Computed values

When marcasite ferrous disulfide [Pnnm, orthorhombic] (at 5 GPa) is calculated with PBE0, the calculated smallest direct gap is 3.489 eV.
When zinc-blende GaSb [F-43m] (-2% uniaxial strain along [001]) is calculated with LAK, the E$_{strain}$ is 2.779 meV atom⁻¹ and the σ (uniaxial, tension positive) is -1.468 GPa.
We ran DFT (LDA) on GaAl$_3$As$_4$ [P-4m2, tetragonal] and found that its calculated E$_{gap}$ is 1.32 eV. In experiments on Ga0.25Al0.75As (alloy, F-43m), the band gap is 2.0 eV (300 K, indirect, Schottky barrier photoresponse).
When AuCu3-type YIn$_3$ is calculated with vdW-DF-C09, the average volume per atom is 24.0 Å^3/atom. Experiment gives it a volume of 24.33 Å³/atom (diffraction).
We ran DFT (PBEsol) on rock-salt potassium iodide and found that its unit-cell parameter a is 7.014 angstrom, its D$_{calc}$ is 3.196 g/cc, its average nearest-neighbor distance is 3.507 angstrom and its average distance between K and its 6 nearest neighbours is 3.507 angstrom. In the lab, KI (Fm-3m) shows a = 7.05 Å (298 K) and a density of 3.128 g/cm³ (cubic, single crystal, 300 K).
When B2 CuPd is calculated with PET-OMat-S (machine-learned potential), the Hill shear modulus is 44.30 GPa, the polycrystalline Young's modulus (Hill) is 121.0 GPa, the elastic stiffness coefficient c$_{11}$ is 168.8 GPa, the elastic stiffness coefficient c$_{12}$ is 141.5 GPa, the elastic stiffness coefficient c$_{44}$ is 92.00 GPa and the Poisson's ratio (Voigt–Reuss–Hill average) is 0.366.
When fluorite-type AuIn$_2$ is calculated with DFT (PBE), the DOS near E$_F$ (about ±0.2 eV) is 0.348 states/eV per atom and the Fermi velocity averaged over the Fermi surface is 11.69 10⁵ m/s.
When K$_2$BrCl [P4/mmm, tetragonal] is calculated with DFT (PBE), the m$_h$* (harmonic average over directions) is 1.534 m_0 and the ΔH$_{mix}$ relative to KCl (Fm-3m) and KBr (Fm-3m) is 8.838 meV atom⁻¹.